With r2SCAN, we obtain for YRuSbO [P4/nmm] a cell volume per atom of 18 A^3/atom.

Calculations on BaZnO2 [I-42d] with r2SCAN yield a cell volume per atom of 16 A^3/atom. When BaZnO2 (P3121) is measured, the volume is 17.00 Å³/atom (diffraction).

Calculations on CsCeCuS3 [Cmcm, orthorhombic] with r2SCAN yield a cell volume per atom of 27 A^3/atom.

Calculations on BiCdO2I [Cmcm, orthorhombic] with r²SCAN+rVV10 yield a cell volume per atom of 21 A^3/atom.